When NaO2Cl [#15] (-0.5% strain applied along the [001] axis) is calculated with r2SCAN+D3(BJ) (remark: without LO-TO splitting), the highest phonon wavenumber at q = 0 (without LO–TO splitting) is 845 1/cm.
We ran r2SCAN meta-GGA on MgCdZn4Te6 [#25] (remark: without LO-TO splitting) and found that its highest phonon wavenumber at q = 0 (without LO–TO splitting) is 295 1/cm.
When Rb2SrMgBi2 [P-4m2] (on the lattice of Cs2SrMgBi2) is calculated with HSE06 hybrid DFT (remark: without LO-TO splitting), the highest phonon wavenumber at q = 0 (without LO–TO splitting) is 172 1/cm.
We ran HSE12s on In2AlSb3 [#8] (remark: without LO-TO splitting) and found that its highest phonon wavenumber at q = 0 (without LO–TO splitting) is 224 1/cm.
We ran r2SCAN meta-GGA on Ba3TiSe5 [I4/mcm] (remark: without LO-TO splitting) and found that its highest phonon wavenumber at q = 0 (without LO–TO splitting) is 371 1/cm.
We ran DFT (PBEsol) on MgHg2S3 [#71] (remark: without LO-TO splitting) and found that its highest phonon wavenumber at q = 0 (without LO–TO splitting) is 255 1/cm.
We ran MACE-MPA-0 (machine-learned potential) on HfTiSi [P4/nmm] (+2.4% uniaxial strain along [110]) (remark: without LO-TO splitting) and found that its highest phonon wavenumber at q = 0 (without LO–TO splitting) is 310 1/cm.
We ran GAM on CuSi [#71] (remark: without LO-TO splitting) and found that its highest phonon wavenumber at q = 0 (without LO–TO splitting) is 452 1/cm.
When gamma-TeO2 ([010]–[001] shear strain: +1.5%) is calculated with r2SCAN meta-GGA (remark: without LO-TO splitting), the highest phonon wavenumber at q = 0 (without LO–TO splitting) is 812 1/cm. Experiment gives unstrained TeO2 (P43212) a highest zone-centre phonon of 786 cm⁻¹ (single crystal, 85 K, Raman scattering).
When TaPdIn [#63] is calculated with MACE-MPA-0 (machine-learned potential) (remark: without LO-TO splitting), the highest phonon wavenumber at q = 0 (without LO–TO splitting) is 164 1/cm.
We ran rVV10 on S [#154] ([1-100]–[11-20] shear strain: +2.4%) (remark: without LO-TO splitting) and found that its highest phonon wavenumber at q = 0 (without LO–TO splitting) is 472 1/cm. When unstrained S (orthorhombic (rhombic), Fddd) is measured, the highest zone-centre phonon is 473 cm⁻¹ (polycrystal, 300 K, Raman-active Ag internal mode, Raman scattering).
We ran SevenNet-l3i5 (machine-learned potential) on La2PTe [#166] (remark: without LO-TO splitting) and found that its highest phonon wavenumber at q = 0 (without LO–TO splitting) is 232 1/cm.
We ran r2SCAN meta-GGA on AgMg2AlO4 [I-42m] (remark: without LO-TO splitting) and found that its highest phonon wavenumber at q = 0 (without LO–TO splitting) is 738 1/cm.
When MoNi2 [#63] (lattice fixed to that of MoRh2) is calculated with MACE-MPA-0 (machine-learned potential) (remark: without LO-TO splitting), the highest phonon wavenumber at q = 0 (without LO–TO splitting) is 165 1/cm.
When KBrF2 [#194] is calculated with DFT-LDA (remark: without LO-TO splitting), the highest phonon wavenumber at q = 0 (without LO–TO splitting) is 532 1/cm.
When TiNbNi2Zn2 [#164] (+2% strain applied along the [1-100] axis) is calculated with r2SCAN meta-GGA (remark: without LO-TO splitting), the highest phonon wavenumber at q = 0 (without LO–TO splitting) is 320 1/cm.
We ran SevenNet-0 (machine-learned potential) on CuAu2BiIn [#156] (remark: without LO-TO splitting) and found that its highest phonon wavenumber at q = 0 (without LO–TO splitting) is 146 1/cm.
We ran LDA+U on Ba2CuO2F [R-3m] (remark: without LO-TO splitting) and found that its highest phonon wavenumber at q = 0 (without LO–TO splitting) is 660 1/cm.
We ran r2SCAN meta-GGA on SiC [#24] (remark: without LO-TO splitting) and found that its highest phonon wavenumber at q = 0 (without LO–TO splitting) is 838 1/cm. As measured, SiC (3-layer polytype, F-43m) has a highest zone-centre phonon of 795 cm⁻¹ (Raman).
We ran DFT (PBEsol) on Y2LuGaO [#123] (at 15 GPa) (remark: without LO-TO splitting) and found that its highest phonon wavenumber at q = 0 (without LO–TO splitting) is 569 1/cm.
We ran r2SCAN meta-GGA on BeZnTe2 [Pmn21] (+1.2% uniaxial strain along [001]) (remark: without LO-TO splitting) and found that its highest phonon wavenumber at q = 0 (without LO–TO splitting) is 477 1/cm.
We ran PET-MAD-S 1.6 (machine-learned potential) on Ta2TiCo9 [P-3m1] (remark: without LO-TO splitting) and found that its highest phonon wavenumber at q = 0 (without LO–TO splitting) is 278 1/cm.
We ran vdW-DF-cx on ordered TiS0.5Se1.5 [#164] (remark: without LO-TO splitting) and found that its highest phonon wavenumber at q = 0 (without LO–TO splitting) is 359 1/cm.
When TaZr3C2N2 [#187] is calculated with PET-OMat-S (machine-learned potential) (remark: without LO-TO splitting), the highest phonon wavenumber at q = 0 (without LO–TO splitting) is 686 1/cm.
When Ta2Al3Sn [#69] is calculated with PET-MAD-S 1.6 (machine-learned potential) (remark: without LO-TO splitting), the highest phonon wavenumber at q = 0 (without LO–TO splitting) is 330 1/cm.
We ran r2SCAN meta-GGA on stannite Cu2CdSnS4 (+3.6% strain applied along the [100] axis) (remark: without LO-TO splitting) and found that its highest phonon wavenumber at q = 0 (without LO–TO splitting) is 342 1/cm.
We ran r2SCAN meta-GGA on HgPbF6 [R-3] (remark: without LO-TO splitting) and found that its highest phonon wavenumber at q = 0 (without LO–TO splitting) is 520 1/cm.
When AgZnSH [#166] is calculated with PET-MAD-S 1.6 (machine-learned potential) (remark: without LO-TO splitting), the highest phonon wavenumber at q = 0 (without LO–TO splitting) is 1545 1/cm.
We ran SevenNet-l3i5 (machine-learned potential) on Mo2Ru3Ni [#187] ([11-20]–[1-100] shear strain: +2.25%) (remark: without LO-TO splitting) and found that its highest phonon wavenumber at q = 0 (without LO–TO splitting) is 236 1/cm.
We ran HSE06 hybrid DFT on SrRhNiGa2 [#119] (remark: without LO-TO splitting) and found that its highest phonon wavenumber at q = 0 (without LO–TO splitting) is 263 1/cm.
We ran HSE06 hybrid DFT on CuGa2AsS2 [I-4m2] (+1% uniaxial strain along [100]) (remark: without LO-TO splitting) and found that its highest phonon wavenumber at q = 0 (without LO–TO splitting) is 349 1/cm.
We ran r2SCAN meta-GGA on PtSi4C4Sn [P3m1] (remark: without LO-TO splitting) and found that its highest phonon wavenumber at q = 0 (without LO–TO splitting) is 916 1/cm.